Crystal  Symmetry  Case  Method  Remark  Result  measured
Tl3InP2Bi2  #5  -  DFT (PBEsol)  -  D(E) averaged from about 0.2 eV below to about 0.2 eV above EF 0.099 states/eV per atom  -
WRu3In2  #123  -  DFT (PBEsol)  -  cell volume per atom 16 Å3/atom  -
Sn2PbGeSe2Te2  #6  -  hybrid DFT (HSE06)  -  calculated electronic band gap 0.6 eV  -
Rb2ZrCl4Br2  #139  -  GAM  -  E_f -1.8 eV per atom  -
B2 MnZn  -  -  hybrid DFT (HSE06)  -  cell volume per atom 16 Å3/atom  volume = 14.47 Å³/atom (diffraction)
GaCl3  #148  at 3 GPa  DFT-LDA  without LO-TO splitting  ω_max(Γ) 333 1/cm  -
ordered In2S2Te0.5Se0.5  #44  -  DD-r2SCANH  -  calculated lowest direct band-gap energy E_dir 3.112 eV  -
Ba2Ca2As2O  I4/mmm  -  PET-OMAD-S (machine-learned potential)  without LO-TO splitting  ω_max(Γ) 321 1/cm  -
rock-salt PbSe  Fm-3m  -3.6% uniaxial strain along [111], other dimensions held  hybrid DFT (HSE06)  -  mean distance to the closest neighbouring atom 3.049 Å; shortest Pb–neighbor distance in the first coordination shell 3.049 Å; longest Pb bond length in the first coordination shell 3.049 Å  -
LaGeN2F  Cmcm  -0.8% uniaxial strain along [100]  PET-OMat-S (machine-learned potential)  -  minimum optical phonon frequency ω_min at the Γ point (imaginary modes negative) 64.04 1/cm  -
LaCuAl  #44  -  DFT (PBEsol)  -  dimensionless electron–phonon coupling λel-ph 0.508; electron mean free path (EMFP) at 300 K 3.320 nm  -
Ti2RhPdGa2  #187  -  SCAN  -  E_f -0.8 eV per atom  -
Mn2CoSn  #216  +2.4% [111] uniaxial strain  DFT (r2SCAN)  without LO-TO splitting  ω_max(Γ) 247 1/cm  -
Ba3Zn  #123  -  AM05  -  D(E) averaged from about 0.4 eV below to about 0.4 eV above EF 1.254 states/eV per atom  -
Mg2LaYPd2Si4  #21  -  WC  -  D(E) averaged from about 0.4 eV below to about 0.4 eV above EF 0.256 states/eV per atom  -
Hf5ZrO3  P31m  -  vdW-DF  -  cell volume per atom 16 Å3/atom  -